First-principles data

WVS2Te2 (#187), Sb_V, substituted fraction x = 1/4 by rev-vdW-DF2 -> density of states N(E) averaged over approximately E_F ± 0.4 eV 0.533 states/eV per atom, spin polarization near E_F 0.89 %, total magnetization of the cell 2.598 μB, maximum atom-resolved spin moment 0.879 μB
infinite-layer SrCuO2 (P4/mmm), Rh substituting for Sr, 1 in 8 by DFT (PBEsol) -> density of states N(E) averaged over approximately E_F ± 0.4 eV 0.311 states/eV per atom
MoPd9Ag2 (#123), Cd_Ag, substituted fraction x = 1/4 by DFT (PBEsol) -> density of states N(E) averaged over approximately E_F ± 0.4 eV 0.969 states/eV per atom
TaMoFe4 (P-3m1) by DFT (PBEsol) (remark: doubtful) -> density of states N(E) averaged over approximately E_F ± 0.4 eV 1.269 states/eV per atom, spin polarization near E_F 4.68 %, Hill shear modulus 127.8 GPa, VRH-averaged elastic modulus E 327.7 GPa, elastic stiffness coefficient c11 450.1 GPa, elastic stiffness coefficient c12 165.2 GPa
D022 Pd3In, Rh_Pd (site 2 of 2), substituted fraction x = 1/24 by HISS -> density of states N(E) averaged over approximately E_F ± 0.4 eV 0.318 states/eV per atom
rock-salt InP (Fm-3m) by GAM -> density of states N(E) averaged over approximately E_F ± 0.4 eV 0.520 states/eV per atom
Ba3Ti2S7 (#139), V_Ba^{0} (9-fold site), 24 atoms/cell by DFT (PBEsol) -> density of states N(E) averaged over approximately E_F ± 0.4 eV 0.444 states/eV per atom
Hf2ZrIrAu2Al3 (#38), V_Zr^{0}, 36 atoms/cell by DFT (PBEsol) -> density of states N(E) averaged over approximately E_F ± 0.4 eV 0.590 states/eV per atom
Ba3SrAg (#221) by MN12-L -> density of states N(E) averaged over approximately E_F ± 0.4 eV 1.552 states/eV per atom
Mg2MnAu9 (#123), Mg_Au^{0} (site 1 of 4), 24 atoms/cell by HISS (remark: doubtful) -> density of states N(E) averaged over approximately E_F ± 0.4 eV 0.216 states/eV per atom
rock-salt zinc(II) selenide by DFT-LDA -> density of states N(E) averaged over approximately E_F ± 0.4 eV 0.381 states/eV per atom, Hill shear modulus 42.36 GPa, VRH-averaged elastic modulus E 109.8 GPa, elastic stiffness coefficient c11 151.9 GPa, elastic stiffness coefficient c12 58.85 GPa, elastic stiffness coefficient c44 39.77 GPa [expt.: ZnSe (F-43m): shear modulus 28.9 GPa (polycrystal, ultrasonic pulse-echo overlap), Young's modulus 71 GPa (298 K, Irtran 4)]
TiCr2 (Fd-3m), Sb substituting for Ti, 25% Sb by DFT (PBEsol) -> density of states N(E) averaged over approximately E_F ± 0.4 eV 0.708 states/eV per atom